Simulation summary

CsPbCl3 [Pnma] by DFT (PBEsol) => V/N 32 Å^3/atom; vs experiment: CsPbCl3 (Pm-3m): volume = 35.22 Å³/atom (diffraction)
rock-salt TiN by rSCAN => density of states within about 0.2 eV of the Fermi energy 0.416 states/eV per atom, mean carrier speed at the Fermi energy 7.180 10⁵ m/s
GaTe, 2D form, -0.75% biaxial strain in its plane by DFT (r2SCAN) => valence band maximum below the vacuum level 5.5 eV
LiBiBr4, 2D form, +0.5% biaxial strain in its plane by DFT (PBEsol) => electron effective mass m* 0.38 m_0
ordered Sn0.5Ge0.5 [R-3m] by LDA (VWN) => density of states within about 0.2 eV of the Fermi energy 0.201 states/eV per atom, mean carrier speed at the Fermi energy 5.380 10⁵ m/s
BAl3N4 [P3m1] by DFT (PBE) => heat of formation -1.1 eV per atom
AgIn [P-3m1] by DFT (PBE) => V/N 22 Å^3/atom
Ta3V7Ge6 [P-62m] by PET-MAD-S 1.6 (machine-learned potential) => heat of formation -0.4 eV per atom